- In7AlP8 in P-42m: SCAN (remark: doubtful: it includes the strain energy of another functional's geometry) formation enthalpy -0.4 eV atom⁻¹
- orthorhombic C1 N2 Nb1 Ti2 in Imm2: PET-MAD-S 1.6 (machine-learned potential) isotropic shear modulus μ (Hill approximation) 146.2 GPa, Hill-averaged Young's modulus 369.1 GPa, polycrystalline Poisson's ratio ν (Hill average) 0.263, longitudinal sound speed in the polycrystalline material 8.572 km s⁻¹, transverse sound velocity vt of the polycrystalline aggregate 4.864 km s⁻¹, Debye characteristic temperature from elastic data 741.3 K
- Hf3TiNb2N6 in P-3m1: LAK density of electronic states g(E) within roughly 0.4 eV on either side of the Fermi level 0.349 states/eV per atom
- zinc blende BP: PW91 directionally averaged hole effective mass (harmonic mean) 0.284 m_e
- monoclinic Bi1 Cl1 in C2/m: PET-OMAD-S+D3(BJ) (machine-learned potential) (remark: doubtful: it relaxed to a cell whose proportions differ from the given one's by over 8%) lowest optical phonon frequency at Γ (imaginary shown as negative) 30.55 cm⁻¹
- ellisite (Tl3AsS3) in R3m, at 6 GPa: LDA (VWN) calculated E_gap 0.3 eV
- Cd in Fm-3m: r2SCAN meta-GGA (remark: doubtful) mean Fermi speed 15.04 10⁵ m/s, energy with respect to the hexagonal close-packed structure 28.41 meV/atom
- cubic Ag1 Cu2 In1 in F4̄3m: DFT (PBE) formation enthalpy 0.1 eV atom⁻¹
- orthorhombic GeS, +2% strain along the [001] axis, no transverse cell relaxation: HSE06@PBE calculated direct gap Eg,dir 1.886 eV [lab value: unstrained GeS (Pnma): smallest direct gap 1.6 eV (single crystal, room-temperature absorption)]
- tetragonal Co1 Ni2 Sn6 in I4/mmm: DFT (PBEsol) density of electronic states g(E) within roughly 0.2 eV on either side of the Fermi level 0.405 states/eV per atom
- trigonal ordered Ge₀.₈₇₅Sn₀.₁₂₅ in P3m1, under biaxial strain of +3% in the (0001) plane: DFT (PBE) lattice constant a 4.279 Å, c 13.47 Å, theoretical density 4.874 g cm⁻³, average distance from each atom to its closest neighbor 2.536 Å, minimum distance from Sn to its nearest neighbors 2.651 Å, longest center-to-vertex distance in the Sn coordination polyhedron 2.706 Å
- monoclinic ordered PdTe₀.₅Se₁.₅ in Pc, under biaxial strain of -3% in the (001) plane: rev-vdW-DF2 lattice constant a 6.181 Å, lattice constant b 6.125 Å, c 6.773 Å, theoretical density 7.478 g cm⁻³, average distance from each atom to its closest neighbor 2.528 Å, minimum distance from Te to its nearest neighbors 2.638 Å
- trigonal Ru1 Se2 in P3̄m1: DFT-LDA density of electronic states g(E) within roughly 0.2 eV on either side of the Fermi level 1.231 states/eV per atom, mean Fermi speed 2.909 10⁵ m/s, isotropic shear modulus μ (Hill approximation) 18.94 GPa, Hill-averaged Young's modulus 52.66 GPa, polycrystalline Poisson's ratio ν (Hill average) 0.390
- erlichmanite (OsS₂): DFT (PBEsol) cell volume per atom 15 Å³ per atom [lab value: volume 14.79 Å³/atom (diffraction)]
- trigonal Ag2 Br2 I1 Na1 in P3m1: DFT (PBEsol) single-crystal elastic constant C13 28.15 GPa, single-crystal elastic constant C33 42.44 GPa, single-crystal elastic constant C44 12.23 GPa
- orthorhombic ordered CsPbBr₁.₅I₁.₅ in Cmmm: SevenNet-0 (machine-learned potential) (remark: without LO-TO splitting) highest-frequency Γ mode without LO–TO splitting 118 cm⁻¹
- rhombohedral Bi1 Ni2 Sb1 Y2 in R3m, under biaxial strain of -3% in the (0001) plane: DFT (PBEsol) lattice constant a 4.341 Å, c 22.51 Å, theoretical density 8.490 g cm⁻³, average distance from each atom to its closest neighbor 2.676 Å, minimum distance from Y to its nearest neighbors 2.678 Å, longest center-to-vertex distance in the Y coordination polyhedron 3.131 Å
- orthorhombic perovskite BaTiO₃: DFT (PBEsol) conduction-band effective mass 0.68 m_e [lab value: BaTiO3 (phase not stated): electron mass 10 m_e (smallest effective mass, slightly oxygen-deficient)]
- Sn2OF2 in C2/m, -1% biaxial strain in the (001) plane: r²SCAN+rVV10 (remark: doubtful: the k-points may have missed a band edge, or a crossing of bands) directionally averaged hole effective mass (harmonic mean) 0.686 m_e
- WS2 in Fd-3m: r2SCAN meta-GGA bulk modulus K 84 GPa [lab value: WS2 (P63/mmc): bulk modulus 61 GPa]
- CdI2, sheet: r2SCAN meta-GGA valence band maximum below the vacuum level 6.7 eV
- rhombohedral Cu1 O6 Pb2 Zn1 in R3: DFT (PBEsol) density of electronic states g(E) within roughly 0.2 eV on either side of the Fermi level 0.539 states/eV per atom
- trigonal ordered In₀.₅Ga₀.₅Sb in P3m1: MACE-MPA-0 (machine-learned potential) isotropic shear modulus μ (Hill approximation) 21.67 GPa, Hill-averaged Young's modulus 55.93 GPa, single-crystal elastic constant C11 74.40 GPa, single-crystal elastic constant C12 34.68 GPa, single-crystal elastic constant C13 24.04 GPa, single-crystal elastic constant C33 86.06 GPa
- cubic Cs2 F6 Tl1 V1 in Fm3̄m: DFT (PBE) formation enthalpy -2.7 eV atom⁻¹
- rhombohedral ordered InGa₀.₅Al₀.₅O₃ in R3: MACE-MPA-0 (machine-learned potential) cell volume per atom 11 Å³ per atom
- Ba-I: SCAN single-crystal elastic constant C44 9.28 GPa, polycrystalline Poisson's ratio ν (Hill average) 0.218, longitudinal sound speed in the polycrystalline material 2.147 km s⁻¹, transverse sound velocity vt of the polycrystalline aggregate 1.290 km s⁻¹, Debye characteristic temperature from elastic data 105.8 K [lab value: C44 10 GPa (bcc), Poisson's ratio 0.28 (bcc, polycrystal, derived from measured elastic moduli), longitudinal speed of sound 2080 m/s (295 K), transverse speed of sound 1160 m/s (295 K), Debye temperature 110 K (compiled low-temperature limit)]
- hexagonal C1 Ti1 Zr2 in P6₃/mmc, +1.6% biaxial strain parallel to (0001), zero out-of-plane strain: PET-OMat-S (machine-learned potential) total energy per atom referenced to zero strain 8.427 meV/atom, avg. in-plane stress (+ = tension) 4.698 GPa
- trigonal Hf2 Se8 Sn1 V1 in P3̄m1: DFT (PBE) density of electronic states g(E) within roughly 0.4 eV on either side of the Fermi level 0.315 states/eV per atom, spin polarization near the Fermi level 58.81 %, maximum atom-resolved spin moment 1.331 Bohr magnetons
- trigonal Al2 C4 Mo3 Ti3 in P3m1: DFT (PBEsol) density of electronic states g(E) within roughly 0.4 eV on either side of the Fermi level 0.437 states/eV per atom
- hexagonal Hf1 Mo1 Se4 in P6̄m2, external pressure of 6 GPa: rev-vdW-DF2 DOS at EF 0.245 states/eV per atom
- Te2 W1, two-dimensional structure, uniaxial ΔL/L0 = +4% along the in-plane direction orthogonal to a shortest lattice vector: DFT (PBE) transverse in-plane strain ε_trans -1.682 %
- InS, sheet: r2SCAN meta-GGA valence band maximum below the vacuum level 6.6 eV